First-principles data

According to PET-OMat-S (machine-learned potential), GeSi3 (Cmcm) has a V/N of 21.1 Å³ per atom.
At the MACE-MPA-0 (machine-learned potential) level, tetragonal Mg4Bi2O (#139) shows a lowest q = 0 optical phonon frequency ν_opt (minus sign if imaginary) of 54.67 cm^-1.
According to DFT (PBEsol), GaB3Sb2As2 (Cm) (-1% uniaxial strain along [010]) has a V/N of 17.6 Å³ per atom.
According to DFT (r2SCAN), anticotunnite lithium sulphide has an a of 6.291 angstrom, a b-axis lattice constant of 3.802 angstrom, a calculated density of 1.766 g cm⁻³, a shortest bond length from S to its first coordination sphere of 2.400 angstrom and a maximum distance from S to its first-shell neighbors of 2.876 angstrom. In experiments on Li2S (cubic, Fm-3m), the density is 1.64 g/cm³ (298 K).
According to DFT (PBEsol), rhombohedral Ti2Ta3 (#166) has a c33 of 235.6 GPa, a c44 of 38.97 GPa, an unscreened plasma energy averaged over polarisation directions of 5.661 eV, a bare in-plane plasma frequency ωp,ab of 5.595 eV, a free-carrier plasma energy in the c direction of 5.791 eV and an orientationally averaged ρλ figure of merit of 5.991 10⁻¹⁶ Ω m².
According to DFT (PBEsol), orthorhombic TiW2C2 (#71) has an average DOS within approximately ±0.2 eV of the Fermi level of 0.407 states/eV per atom, a Voigt–Reuss–Hill shear modulus of 155.4 GPa, a polycrystalline Young's modulus (Hill) of 391.4 GPa, a Poisson's ratio νH in the Hill approximation of 0.259, a longitudinal wave velocity of the polycrystalline aggregate of 6.147 km/s and a transverse sound velocity vt of the polycrystalline aggregate of 3.505 km/s.
At the OFR2 level, tetragonal Ru2Al3 (#139) shows an average DOS within approximately ±0.2 eV of the Fermi level of 0.269 states/eV per atom.
At the DFT (PBEsol) level, cubic FeNi7 (#225) shows a magnetic moment per atom of 0.87 μB/atom.
At the DD-PBE0+SOC level, rhombohedral SrSc2HfO6 (#148) shows a calculated electronic band gap of 7.29 eV.
At the DFT (r2SCAN) level, tetragonal CaGaN (#129) shows a bulk modulus of 84 GPa.
At the DFT (r2SCAN) level, tetragonal Y2CoPtB (#123) (+1.5% biaxial strain in the (110) plane) shows a lowest q = 0 optical phonon frequency ν_opt (minus sign if imaginary) of -25.08 cm^-1.
According to DFT (PBEsol), rhombohedral Cs2RbZn3H9 (#166) has a c33 of 93.17 GPa, a c44 of 13.96 GPa, a Poisson's ratio νH in the Hill approximation of 0.266, a longitudinal wave velocity of the polycrystalline aggregate of 3.621 km/s, a transverse sound velocity vt of the polycrystalline aggregate of 2.044 km/s and a Debye temperature (elastic) of 282.4 K.
At the PET-MAD-S 1.6 (machine-learned potential) level, trigonal Bi3Sb2Te (#164) shows a formation energy from the elements of -0.04 eV per atom.
At the SevenNet-l3i5 (machine-learned potential) level, Fe7Co (R-3m) (remark: without LO-TO splitting) shows a highest optical phonon frequency at Γ of 244 cm^-1.
According to vdW-DF3-opt2, monoclinic Ba2ReH7 (#8) (-0.8% biaxial strain in the (001) plane) has a V/N of 14.0 Å³ per atom.
According to HSE06+D3(BJ), trigonal ZrVBr6 (#162) (at 3 GPa) has a V/N of 25.5 Å³ per atom.
At the hybrid DFT (HSE06) level, rhombohedral Cu3VS3Se (#160) shows a calculated smallest direct gap of 2.318 eV.
At the DFT (r2SCAN) level, cubic Pd7Cu (#225) shows a λe-ph of 0.323 and an electronic mean free path ℓ at room temperature of 8.397 nm.
At the TASK level, tetragonal RbNaLi2Se2 (#99) shows a calculated electronic band gap of 4.60 eV.
According to MACE-MPA-0 (machine-learned potential), TiMo7 (Im-3m) has a formation energy from the elements of -0.09 eV per atom.
According to DFT (PBEsol), hexagonal Mg6SeS5 (#189) has a lowest q = 0 optical phonon frequency ν_opt (minus sign if imaginary) of 133.4 cm^-1, a mean high-frequency relative permittivity of 5.755, a long-wavelength refractive index n∞ averaged over polarisation directions of 2.399 and an optical anisotropy Δn (ne − no) of 0.007.
According to hybrid DFT (HSE06), hexagonal LiO (lithium peroxide) (#187) (+1.5% shear strain between [0001] and [11-20]) has a calculated smallest direct gap of 4.663 eV, an energy difference ΔE with respect to the unstrained lattice of 0.075 meV atom⁻¹ and a τ of 0.149 GPa. In the lab, unstrained LiO (P63/mmc) shows an optical gap of 3.0 eV (powder, 295 K, UV/Vis diffuse reflectance).
At the DFT (r2SCAN) level, monoclinic AuP2 (#14) (remark: without LO-TO splitting) shows a highest optical phonon frequency at Γ of 451 cm^-1.
At the DFT (r2SCAN) level, tetragonal CuInSnTe4 (#82) shows a formation energy from the elements of -0.29 eV per atom.